Calculations on BiAgP2Se6 (space group R-3, No. 148) with r²SCAN+D4 yield a formation energy per atom of -0.24 eV/atom.
With r²SCAN-L, we obtain for zinc-blende CdTe (space group F-43m) a formation energy per atom of -0.54 eV/atom. Experimentally, it has a formation enthalpy of -22.1 kcal/mol, or -0.479 eV/atom (zincblende).
With r²SCAN, we obtain for CdEuGeS4 (space group Ama2, No. 40) a formation energy per atom of -1.14 eV/atom.
Calculations on FeLuO3 orthoferrite with BEEF-vdW yield a formation energy per atom of -2.42 eV/atom.
With r²SCANh, we obtain for HfPtSn (space group F-43m) a formation energy per atom of -1.17 eV/atom.
Calculations on CrS (space group C2/c) with r²SCAN+D3 (remark: D3 may have made this false) yield a formation energy per atom of -0.95 eV/atom. In experiments on it, the formation enthalpy is -0.8066 eV/atom (monoclinic, 298 K).
With vdW-DF2, we obtain for AlB2-type manganese diboride a formation energy per atom of -0.16 eV/atom. In the lab, it shows a formation enthalpy of -94.14 kJ/mol (298 K).
Calculations on C40 chromium disilicide with rev-vdW-DF2 yield a formation energy per atom of -0.33 eV/atom. In experiments on CrSi2 (P6222), the formation enthalpy is -23 kcal/mol (298 K).
Calculations on Tl3CuNb2Se12 (space group P21/c) with GGA-PBEsol yield a formation energy per atom of -0.44 eV/atom.
Calculations on BaZnOS (barium zinc oxysulfide) (space group Cmcm, No. 63) with HSE06+D3 yield a formation energy per atom of -2.04 eV/atom.
With revTPSS, we obtain for rock-salt barium telluride a formation energy per atom of -1.91 eV/atom. Experimentally, it has a formation enthalpy of -269.6 kJ/mol.
With GGA-PBEsol, we obtain for spherocobaltite (cobalt carbonate) a formation energy per atom of -1.13 eV/atom. Experimentally, CoCO3 (R-3c) has a formation enthalpy of -713 kJ/mol (298 K).
With HSE, we obtain for defect chalcopyrite mercury thiogallate (space group I-4, No. 82) a formation energy per atom of -0.67 eV/atom.
With r²SCAN, we obtain for SmNbO4 (space group C2/c) a formation energy per atom of -3.44 eV/atom.
With rVV10, we obtain for Sc2ZnS4 (space group Fd-3m, No. 227) a formation energy per atom of -1.68 eV/atom.
With BEEF-vdW, with its ensemble's spread, we obtain for heazlewoodite (nickel subsulfide) a formation energy per atom of -0.32 eV/atom. Experiment gives it a formation enthalpy of -216.3 kJ/mol, or -0.4484 eV/atom (heazlewoodite, 298.15 K).
Calculations on TaPbSe2 (space group P-6m2, No. 187) with r²SCAN yield a formation energy per atom of -0.77 eV/atom.
Calculations on PdSc (space group Pm-3m, No. 221) with r²SCAN yield a formation energy per atom of -0.91 eV/atom. Experiment gives PdSc (Pm-3m) a formation enthalpy of -178 kJ/mol (give or take 0.023, by direct synthesis calorimetry).
With MS2, we obtain for BiPS4 (bismuth thiophosphate) (space group Ibca, No. 73) a formation energy per atom of -0.35 eV/atom.
Calculations on TbB4 (terbium tetraboride) (space group P4/mbm, No. 127) with BEEF-vdW yield a formation energy per atom of -0.60 eV/atom.
Calculations on SrNa2GeS4 (space group R3c, No. 161) with r²SCAN+rVV10 yield a formation energy per atom of -1.40 eV/atom.
With BLYP, we obtain for LiSrAlF6 (LiSAF) (space group P-31c, No. 163) a formation energy per atom of -3.74 eV/atom.
Calculations on OsO4 (space group C2/c) with r²SCAN+D4 yield a formation energy per atom of -1.03 eV/atom. Experiment gives it a formation enthalpy of -394.1 kJ/mol, or -0.8169 eV/atom.
Calculations on 3C-silicon carbide (space group F-43m, No. 216) with MS2 yield a formation energy per atom of -0.25 eV/atom. Experimentally, SiC (F-43m) has a formation enthalpy of -65.3 kJ/mol (cubic, beta, 298.15 K).
With LAK, we obtain for AuCu3-type Pt3Lu a formation energy per atom of -1.06 eV/atom.
With HSEsol, we obtain for delafossite copper gallium oxide (space group R-3m, No. 166) a formation energy per atom of -1.50 eV/atom.
Calculations on Bi2MnTe4 (manganese bismuth telluride) (space group R-3m, No. 166) with r²SCAN0 yield a formation energy per atom of -0.42 eV/atom.
Calculations on rock-salt europium selenide with revPBE+D3 yield a formation energy per atom of -2.12 eV/atom. As measured, it has a formation enthalpy of -392.5 kJ/mol.
With revPBE, we obtain for BaMn2Sb2 (space group I4/mmm) a formation energy per atom of -0.46 eV/atom.
With BEEF-vdW, we obtain for monoclinic nickel diphosphide a formation energy per atom of -0.34 eV/atom. Measurements on it find a formation enthalpy of -40 kcal/mol (298 K).
With vdW-DF2, we obtain for TaCl4 (tantalum tetrachloride) (space group C2/m, No. 12) a formation energy per atom of -1.58 eV/atom. When it is measured, the formation enthalpy is -705 kJ/mol, or -1.461 eV/atom (monoclinic, 298 K).
With DFT-LDA, we obtain for L21 AlHfPd2 a formation energy per atom of -0.84 eV/atom.